DFT results

At the HSE06 hybrid DFT level, NaV2O4 [Pmmn] shows a calculated smallest valence-to-conduction band separation at the same k-point of 1.46 eV.
According to r2SCAN meta-GGA, CaRh3Sb2 [C2/m] has a closest Rh–Sb contact distance of 2.53 Å and a closest Ca–Sb contact distance of 3.14 Å.
At the r²SCAN+rVV10 level, CuInF6 [C2/m] shows an enthalpy of formation of -2.20 eV per atom.
At the r²SCAN+rVV10 level, GdScBr6 [C2] shows an electron effective mass m_e* along the b direction of 42 mₑ and a conduction-band effective mass 3° off the bc-plane normal of 50 mₑ.
According to r²SCAN+rVV10, CsIn4Br5 [I4/mmm] has a m_n* parallel to the (001) plane of 0.35 mₑ and a m_e*[001] of 6.8 mₑ.
According to r2SCAN meta-GGA, Au5Zn2Ga2 [C2/m] has a bare conduction-electron plasma energy E_p of 6.06 eV, a lowest unscreened intraband plasma energy over electric-field directions of 5.59 eV, a lowest plasmon excitation energy of 10.71 eV, a quasi-static Q_LSPR (−ε_1/ε_2) at 633 nm of 0.75, an α_s (opaque sample) of 25 % and a VLT (10 nm film) of 23 %.
At the r2SCAN meta-GGA level, CuAu-ordered InGaP2 [P-4m2] shows a modulus of the gallium nuclear quadrupole coupling e²Qq/h of 6.33 MHz, a highest pure quadrupole resonance frequency of gallium of 3.17 MHz, an electric field gradient (EFG) V_zz at phosphorus nuclei of -1.43 ×10²¹ V/m² and a (V_xx − V_yy)/V_zz at the P site of 0.60.
At the r²SCAN+rVV10 level, Na2HfSnTe4 [P2/m] shows a mean Bader charge on sodium atoms of 0.85 e, a mean Bader charge on hafnium atoms of 1.86 e, a mean Bader charge on tin atoms of 0.77 e and a mean Bader charge on tellurium atoms of -1.08 e.
According to r2SCAN meta-GGA, Y2MnGa6 [Fm-3m] has an Y-4d N(E_F) per eV per Y atom of 0.36, a Mn-3d N(E_F) per eV per Mn atom of 0.39, a Ga-4s N(E_F) per eV per Ga atom of 0.023 and a Ga-4p N(E_F) per eV per Ga atom of 0.15.
At the r2SCAN meta-GGA level, Pd2AgBi [P4/mmm] shows an interband imaginary permittivity ε″ at 3 eV of 11 and an interband imaginary permittivity ε″ at 5 eV of 6.5.
At the r²SCAN shifted to the HSE06 gap level, cubic BaSnO3 [Pm-3m] shows a refractive index in the long-wavelength limit of 2.00, an optical dielectric constant of 4.01, a refractive index at a wavelength of 589 nm of 2.06, an energy at which direct absorption first reaches 1 per micrometre of 2.97 eV, a calculated absorption onset energy minus bandgap of 0.46 eV and an energy at which direct absorption first reaches 10 per micrometre of 5.55 eV. In the lab, it shows a refractive index of 2.07 (single crystal, at 800 nm, melt-grown, ellipsometry) and an electronic permittivity of 4.3 (cubic perovskite, single crystal, 300 K, spectroscopic ellipsometry).
According to r2SCAN meta-GGA, In2CrS4 [Imma] has a per-atom electron population of the occupied In(5s) states of 1.0, a centroid of the occupied In 5s PDOS (E_F = 0) of -7.61 eV, a per-atom electron population of the occupied In(5p) states of 1.5, a per-atom electron population of the occupied Cr(3d) states of 4.7, a centroid of the occupied Cr 3d PDOS (E_F = 0) of -2.46 eV and a per-atom electron population of the occupied S(3p) states of 4.7.